[r2SCAN+D3(BJ)] trigonal ordered WS0.5SeTe0.5 (P3m1), +1.6% biaxial strain in the (0001) plane, other dimensions held: computed bandgap = 0.35 eV
[vdW-DF-C09] tetragonal Zr4WC4 (I4/m): computed bandgap = 0.00 eV
[GGA-PBEsol] gamma-zirconium monohydride, +0.8% biaxial strain in the (001) plane: cell volume per atom = 12.8 Å³/atom; vs experiment: unstrained ZrH (P42/mmc): volume 13.01 Å³/atom (diffraction)
[PET-MAD-S 1.6 (machine-learned potential)] tetragonal HfTiNbPb (P4mm): cell volume per atom = 20.1 Å³/atom
[r²SCAN] orthorhombic La2AlSi2 (Immm): cell volume per atom = 23.6 Å³/atom
[HSE06] rhombohedral Zn7S5SeTe (R3m): cell volume per atom = 21.6 Å³/atom
[HSE12s] Ta2Nb7 (C2/m), at 6 GPa: cell volume per atom = 17.4 Å³/atom
[PET-OMat-S (machine-learned potential)] Ti6Co5Ir (Immm), -2% uniaxial strain along [010]: strain energy = 2.565 meV/atom, axial stress under uniaxial loading (tensile positive) = -2.950 GPa